First-principles data

| Formula | Symmetry | Case | Theory | Remark | Result | experiment |
|---|---|---|---|---|---|---|
| HgSi3C3 | Pm-3n | temperature: 300, mass of: Hg, mass: 50.0 | Boltzmann equation in r2SCAN, with Hg's mass set to 50 | - | r2SCAN Boltzmann-transport lattice thermal conductivity κ_lat at 300 K, averaged over x, y and z, with the mass of one element artificially changed 77.30 W m-1 K-1; r2SCAN Boltzmann-transport lattice thermal conductivity κ_l along the best-conducting direction at 300 K after mass substitution on one element 77.30 W m-1 K-1; r2SCAN BTE phonon thermal conductivity κ_ph in the direction of poorest heat conduction at 300 K, with one element assigned a different mass 77.30 W m-1 K-1; ratio of κ_ph along the most conductive direction to that along the least conductive at 300 K with one element assigned a different mass (Boltzmann transport, r²SCAN meta-GGA) 1.00; mean phonon thermal conductivity of the isotopically pure crystal at 300 K from the Boltzmann transport equation in r2SCAN, with the mass of one element altered 80.14 W m-1 K-1; average phonon linewidth-to-frequency ratio at 300 K from the r2SCAN Boltzmann transport equation with the mass of one element modified 0.30 % | - |
| MgS | F-43m | - | r²SCAN | - | phonon thermal conductivity κ_ph in the direction where it is highest, from the Boltzmann equation with r2SCAN at 300 K 43.36 W m-1 K-1; increase in κ_L from natural abundance to isotopically pure at 300 K in r2SCAN 6.2 % | - |
| ordered Sc1.5In0.5N | P6_3/mmc | - | r²SCAN | - | r2SCAN square-wire resistivity ρ (w = 8 nm, T = 300 K, any SOC correction included) 21.5 μΩ cm; Drude relaxation time at 300 K (r2SCAN, with any spin-orbit correction) 16.3 fs; phonon-limited resistivity at 77 K from the Ziman formula (r2SCAN, including any spin-orbit correction) 2.33 μΩ cm; ω_p (r2SCAN + SOC correction, if any) 4.11 eV; d ln ρ_e-ph/dT at T = 300 K (r2SCAN, SOC-corrected where applicable) 0.405 % per K; resistivity anisotropy ρ_max/ρ_min (r2SCAN, with any spin-orbit correction) 15.43 | - |
| ordered Ga0.4Al0.6 | R-3m | - | r²SCAN | - | magnetic moment 0.00 μB/atom | - |
| ZrSnO4 | Pc | - | Boltzmann equation in r2SCAN | - | relative coherence contribution to the lattice thermal conductivity at 300 K (BTE, r2SCAN) 4.20 %; r2SCAN Boltzmann-transport lattice thermal conductivity anisotropy (highest/lowest direction) at 300 K 1.45; worst-direction phonon thermal conductivity k_ph at 300 K (Boltzmann transport, r2SCAN) 6.19 W m-1 K-1; r2SCAN Boltzmann-equation mean phonon linewidth relative to frequency at 300 K 1.51 %; average lattice thermal conductivity at 300 K (r2SCAN) 7.9 W m-1 K-1 | - |
| SnTe3 | P4/mmm | - | Meep, on r2SCAN+rVV10 | - | wire-grid polarizer extinction ratio at 365 nm 22.3 dB; wire-grid polarizer transmittance at 365 nm 77 % | - |
| double perovskite Ba2GdSbO6 | - | - | r²SCAN | - | modulus of elasticity in shear 80 GPa; Young modulus 202 GPa | - |
| GaWN3 | Cc | - | r2SCANh | without LO-TO splitting | highest-frequency Γ mode without LO–TO splitting 1128 cm⁻¹ | - |
| TiTaB2(103) slab | Pmmm | - | r²SCAN | - | work function φ 4.61 eV | - |
| GeAs | P-3m1 | - | r2SCAN+D4 | - | modulus of elasticity in shear 23 GPa; Young modulus 56 GPa | - |
| ordered K2Te1.5S1.5(01-1) slab | P1 | - | r2SCAN+rVV10 | - | surface energy 0.31 J m-2 | - |
| La2MgO4 | Pbam | - | r²SCAN | - | incompressibility 126 GPa | - |
| CaZrSe2 | R-3m | - | r²SCAN | - | hyperbolic window width ΔE 0.76 eV; C* 26; CIELAB lightness 71; red–green coordinate a* 0.00; color coordinate b* 26; lowest principal plasma energy 2.51 eV | - |
| Mg2HfRh2Ag | P4/mmm | - | GGA-PBEsol | - | incompressibility 108 GPa | - |
| Mg2TiO3 | P-3m1 | - | r2SCAN+U | - | magnetic moment 0.00 μB/atom | - |
| MnCrNbO6 | P312 | - | r²SCAN | - | formation enthalpy -2.38 eV/atom | - |
| Ag2CdGeTe4 | I-4 | temperature: 900, bands: hse06, carriers: holes, doping: 19 | perturbation theory (r2SCAN) | - | electronic relative permittivity ε_el provided to AMSET 11.8 | - |
| LuMgHf2N4 | Imma | wavelength: 633, thickness: 10 | GGA-PBEsol | - | variation of reflectance R with polarisation at 633 nm 3 points; mean absorption cross section per unit volume of a small sphere in water at wavelengths from 400 to 700 nm 4.5 μm² per μm³; mean absorption cross section per unit volume of a small sphere in water at wavelengths from 700 to 1350 nm 30.0 μm² per μm³; ⟨ε_2^inter⟩ (λ = 800–2500 nm) 1.0 | - |
| BaSnGeSbAs | Pm | - | Boltzmann equation in r2SCAN | - | relative coherence contribution to the lattice thermal conductivity at 300 K (BTE, r2SCAN) 17.85 %; r2SCAN Boltzmann-equation mean phonon linewidth relative to frequency at 300 K 2.37 % | - |
| BeB2CN4 | I-4 | - | r²SCAN | - | incompressibility 364 GPa | - |
| Mg2Ga2(CN2)5 | C2/m | - | r2SCANh | - | magnetic moment 0.00 μB/atom | - |
| KPd6B4 | P6/mmm | - | a learned potential, on a structure that the potential relaxed and DFT didn't | - | volume of the MLFF-optimized structure without DFT optimization 14.78 Å3/atom; formation energy from a machine-learning potential on its own relaxed structure without DFT relaxation -0.039 eV/atom; ML-potential decomposition energy (negative if stable, structure relaxed by the potential and not by DFT) 191 meV per atom | - |
| KTcO3 | Pm-3m | - | r2SCAN+rVV10 | - | modulus of elasticity in shear 126 GPa; Young modulus 315 GPa | - |
| Ca4ZrN3 | P21/m | - | r²SCAN | - | formation enthalpy -1.17 eV/atom | - |
| TlGe2PTe4 | Cmmm | - | r²SCAN | - | magnetic moment 0.00 μB/atom | - |
| RaTaNbSe4 | Pbcm | temperature: 600, bands: hse06, carriers: holes, doping: 19 | AMSET without the carriers' screening of phonons (r2SCAN's bands fitted to HSE06's, with spin-orbit coupling) | - | p-type Seebeck coefficient S (10¹⁹ cm⁻³, 600 K, AMSET) 378 μV/K; maximum p-type power factor at 600 K from AMSET 14.5 μW/(cm K²); AMSET best-axis power factor S²σ at optimal hole doping at 600 K 20.0 μW/(cm K²); p-type power factor anisotropy at 600 K (AMSET, best-axis peak over worst-axis value at the same doping) 2.2; dimensionless figure of merit at 600 K, optimized over hole concentration, for an assumed phonon thermal conductivity 0.67 | - |
| Sr2SiB2O7 | P-421m | - | HSE | - | calculated band-gap energy 6.96 eV | - |
| Rb2W3O9(TeO3) | P31c | (10-12) surface | r²SCAN | - | surface energy 0.51 J m-2 | - |
| TiO2 | C2/m | - | r²SCAN | - | incompressibility 82 GPa | TiO2 (P42/mnm): bulk modulus 213 GPa (Hill average of measured elastic constants) |
| AlSb | Cm | - | r2SCAN+rVV10 | - | density 4.05 g/cm³; decomposition energy (negative if stable) 170 meV per atom; cohesion energy 3.34 eV/atom | AlSb (F-43m): density 4.26 g/cm³ (300 K), cohesive energy 3.6 eV per atom (enthalpy of atomisation) |
| CaC | C2/c | - | r²SCAN | - | Allen-Dynes logarithmic average frequency ω_ln calculated with the r2SCAN functional 18.2 meV; λ_ep⟨(ħω)²⟩ with the r²SCAN functional 122 meV² | - |
| RaBa2SrCe3ThAs8 | C2/m | - | r2SCAN+rVV10 | - | magnetic moment 0.00 μB/atom | - |